Calculated properties

| Formula | Symmetry | System | Functional | Remark | Result | experimental value |
|---|---|---|---|---|---|---|
| Na2O | Fm-3m | -2.4% uniaxial strain along [111] | LDA | - | calculated Eg (direct) 2.191 eV | - |
| scheelite-type NaO4I | I41/a | - | PBE | - | lattice parameter a 5.433 Å; unit-cell parameter c 12.21 Å; calculated density 3.943 g/cm³; ⟨dNN⟩ 1.932 Å; distance from iodine to the closest atom in its first coordination shell 1.802 Å; largest I–ligand distance in the first coordination shell 1.802 Å | a = 5.33, c = 11.95 Å (H0_4 type), density = 4.174 g/cm³ (scheelite type, single crystal, X-ray density, X-ray diffraction) |
| SnSiO4 | Cmmm | same cell size and shape as GeSiO4 | GW (G0W0@PBEsol) | - | calculated band gap 6.5 eV | - |
| ZnMgO2 | P-4m2 | under biaxial strain of +2% in the (001) plane | SCAN | - | volume per atom 12 Å3/atom | - |
| Bi2VAsO8 | I-4 | +1.6% biaxial strain in the (110) plane | PBE | - | unit-cell parameter c 12.00 Å; calculated density 6.958 g/cm³; ⟨dNN⟩ 1.851 Å; lattice strain Δd/d0 of the (110) planes -1.350 % | - |
| InLiH2F2 | R3m | at 2 GPa | HSE06@PBE | - | calculated band gap 3.2 eV | - |
| Ga4AlAs5 | R3m | - | PBE | - | effective mass of electrons 0.02 mₑ | - |
| Zn3Mg2O5 | I-4m2 | P = 6 GPa | MACE-MPA-0+D3(BJ) (machine-learned potential) | - | volume per atom 12 Å3/atom | - |
| LuYO3 | R3c | - | r2SCAN | - | calculated Eg (direct) 4.875 eV | - |
| low quartz (silica) | - | under biaxial strain of -1.2% in the (0001) plane | PW91 | - | volume per atom 13 Å3/atom | unstrained SiO2 (P3121): volume = 12.58 Å³/atom (diffraction) |
| IrCoNi2Si4 | Pm | -3% biaxial strain in the (001) plane | PBEsol | - | volume per atom 12 Å3/atom | - |
| Cd4Zn2SeTe5 | Pmm2 | under biaxial strain of +1.6% in the (010) plane | r2SCAN | - | largest Cd–ligand distance in the first coordination shell 2.845 Å; lattice strain Δd/d0 of the (010) planes -1.305 % | - |
| Hf3ZrS8 | P2/m | - | PBE+D3(BJ) | - | calculated band gap 0.8 eV | - |
| SnAl2Ga2O8 | C2/m | - | WC | doubtful: it includes the strain energy of another functional's geometry | ΔEf -2.3 eV per atom | - |
| fcc palladium | - | - | PBEsol | - | elastic constant C44 77.51 GPa | C44 = 71.73 GPa (single crystal, 300 K) |
| Na3PS2Se2 | Cc | P1 site ordering | PBEsol | doubtful: the cells may differ in a second way, such as a distortion that only some of them made, so their differences needn't come from the stated change | lattice parameter a 10.11 Å; lattice parameter b 9.965 Å; unit-cell parameter c 7.104 Å; conventional-cell β 92.81 ° | - |
| willemite-II silicon nitride | I-43d | -1.5% biaxial strain parallel to (111), zero out-of-plane strain | PBE | - | lowest Γ-point phonon frequency excluding acoustic modes (imaginary reported as negative) 273.9 1/cm; mean high-frequency relative permittivity 4.640; directionally averaged long-wavelength refractive index 2.154; birefringence (ne − no) 0.014 | unstrained Si3N4 (amorphous): electronic permittivity = 3.8, refractive index = 2.041 (at 496 nm) |
| AlGaInP3 | Imm2 | under biaxial strain of +2% in the (001) plane | PET-OMAD-S (machine-learned potential) | - | volume per atom 22 Å3/atom | - |
| Zn3SeTe2 | I-4m2 | - | MACE-MPA-0 (machine-learned potential) | - | elastic constant C44 29.76 GPa; νH 0.305; vL (polycrystal) 3.805 km s⁻¹; transverse wave speed cT in a polycrystalline solid 2.014 km s⁻¹; Debye characteristic temperature from elastic data 221.3 K | - |
| Sb2NAs | P-4m2 | same cell size and shape as In2NAs | SCAN | - | average DOS within approximately ±0.2 eV of the Fermi level 0.245 states/eV per atom; mean magnitude of the group velocity on the Fermi surface 4.815 10⁵ m/s | - |
| hexagonal BTO | - | +1% uniaxial deformation along [0001] | rigid-ion Morse (force field) | - | energy relative to the unstrained structure 1.174 meV/atom; uniaxial stress (tension positive) 2.813 GPa | - |
| IrNi3GeSi3 | Pm | - | PBE | - | calculated density 8.233 g/cm³; ⟨dNN⟩ 2.338 Å; lattice parameter a 5.336 Å; lattice parameter b 3.377 Å; unit-cell parameter c 5.879 Å; conventional-cell β 90.34 ° | - |
| Al6N5P | Cm | - | MACE-MPA-0 (machine-learned potential) | - | volume per atom 12 Å3/atom | - |
| In6SbAs2P3 | P31m | +1% biaxial strain in the (0001) plane | GFN1-xTB (tight binding) | - | energy relative to the unstrained structure 1.764 meV/atom; mean biaxial stress (tension positive) 0.980 GPa | - |
| Zn2ScAl3O8 | R-3m | - | MACE-MPA-0 (machine-learned potential) | - | volume per atom 10 Å3/atom | - |
| LaLuAl2O6 | R32 | +3% biaxial strain in the (0001) plane | PBE0@PBE | - | calculated band gap 7.1 eV | - |
| NiCoSi2 | P4/mmm | - | r2SCAN | - | average DOS within approximately ±0.2 eV of the Fermi level 0.483 states/eV per atom; mean magnitude of the group velocity on the Fermi surface 4.293 10⁵ m/s | - |
| GaAuGeSe4 | I-4 | - | LDA | - | harmonic mean of the directional hole effective masses 0.149 mₑ | - |
| GaAuSSe | R3m | same cell size and shape as AuSbSSe | PBE+D4 | - | average DOS within approximately ±0.2 eV of the Fermi level 0.372 states/eV per atom; mean magnitude of the group velocity on the Fermi surface 4.438 10⁵ m/s | - |
| ZnCdO2 | P-4m2 | - | r2SCANh+SOC | - | calculated Eg (direct) 1.113 eV | - |
| Ga2AsSb | P3m1 | - | PET-MAD-S 1.6 (machine-learned potential) | - | ΔEf -0.3 eV per atom | - |
| BiInNi4 | P-6m2 | P = 8 GPa | PBE | - | lattice parameter a 4.306 Å; unit-cell parameter c 5.249 Å; calculated density 11.01 g/cm³; ⟨dNN⟩ 2.506 Å; mean first-shell distance at the Ni site 2.742 Å | - |